Calculated properties

Crystal	Symmetry	Case	measured	Functional	Remark	Result
Ba5Nb4O15	No. 164	-	band gap 3.59 eV (powder, UV-vis diffuse reflectance)	AM05	-	theoretical largest gap near E_F 2.694 eV; theoretical ε(lowest unoccupied) − ε(highest occupied) 2.694 eV
Hg3Zn2Se5	Cm	Bi substituting for Hg (site 2 of 3), 1 in 9	-	HLE16	-	theoretical largest gap near E_F 1.087 eV; theoretical ε(lowest unoccupied) − ε(highest occupied) 0.000 eV
tetragonal scheelite bismuth vanadate	No. 88	Zn substitutional on Bi (Zn(Bi)), 1 in 4	-	BEEF-vdW	-	theoretical largest gap near E_F 2.131 eV; theoretical ε(lowest unoccupied) − ε(highest occupied) 0.000 eV
Cs2Au2SnS4	No. 15	-	-	GW (G0W0@r2SCAN)	-	theoretical largest gap near E_F 3.682 eV; theoretical ε(lowest unoccupied) − ε(highest occupied) 3.682 eV
HZO	No. 109	neutral O vacancy (V(O)) (site 3 of 5), 48-atom cell	-	PBE0-1/3	-	theoretical largest gap near E_F 3.590 eV; theoretical ε(lowest unoccupied) − ε(highest occupied) 3.417 eV
BaB2SiSe6	No. 1	neutral Se vacancy (V(Se)) (site 4 of 6), 30-atom cell	-	r2SCAN	-	theoretical largest gap near E_F 2.326 eV; theoretical ε(lowest unoccupied) − ε(highest occupied) 2.326 eV
Cu2ZrSSeTe	No. 2	neutral antisite Se on the Cu sublattice (Se(Cu)) (next to 1 Cu, 2 S, 2 Se and 2 Zr), 24-atom cell	-	PBEsol	doubtful: the moment doesn't fit the electron count, so bands are partly filled on this k-mesh	theoretical largest gap near E_F 0.287 eV; theoretical ε(lowest unoccupied) − ε(highest occupied) 0.000 eV
GaAl4P2As3	No. 160	Ge substitutional on Ga (Ge(Ga)), 1 in 4	-	r2SCAN+D3(BJ)	-	theoretical largest gap near E_F 1.193 eV; theoretical ε(lowest unoccupied) − ε(highest occupied) 0.000 eV
PbCdSeTe	No. 160	-	-	SCAN0	-	theoretical largest gap near E_F 2.957 eV; theoretical ε(lowest unoccupied) − ε(highest occupied) 2.957 eV
Mg3Ga2GeO8	Cm	neutral O vacancy (site 1 of 8), 28-atom cell	-	HSE06	-	theoretical largest gap near E_F 2.834 eV; theoretical ε(lowest unoccupied) − ε(highest occupied) 2.834 eV
Li2Ba2PSb	No. 187	neutral antisite Sb on the P sublattice (Sb(P)), 24-atom cell	-	HSE06	-	theoretical largest gap near E_F 1.253 eV; theoretical ε(lowest unoccupied) − ε(highest occupied) 1.253 eV
W4S7Te	No. 6	Se substitutional on S (Se(S)) (site 7 of 7), 1 in 28	-	M06-2X	-	theoretical largest gap near E_F 3.200 eV; theoretical ε(lowest unoccupied) − ε(highest occupied) 3.200 eV
BaZrO3	R-3c	Ta substituting for Zr, 1 in 6	undoped BaZrO3 (Pm-3m): band gap 5.1 eV (powder, UV-vis diffuse reflectance)	HSE06	-	theoretical largest gap near E_F 4.281 eV; theoretical ε(lowest unoccupied) − ε(highest occupied) 0.000 eV
potassium hydrosulfide	No. 26	P substitutional on S (P(S)) (site 2 of 2), 1 in 8	-	GW (G0W0@r2SCAN)	doubtful	theoretical largest gap near E_F 3.569 eV
BaCoSO	No. 11	As substitutional on S (As(S)), 1 in 8	undoped BaCoSO (Cmcm): band gap 1.3 eV (single crystal, 295 K, optical conductivity from reflectance)	r2SCAN0	-	theoretical largest gap near E_F 2.461 eV; theoretical ε(lowest unoccupied) − ε(highest occupied) 2.461 eV; total spin moment m_s of the cell 1 μB; largest atomic spin magnetic moment 2.567 μB
Cd5ZnS3Se3	No. 146	neutral Se vacancy (V(Se)) (site 1 of 3), 24-atom cell	-	DD-PBE0	-	theoretical largest gap near E_F 2.072 eV; theoretical ε(lowest unoccupied) − ε(highest occupied) 2.072 eV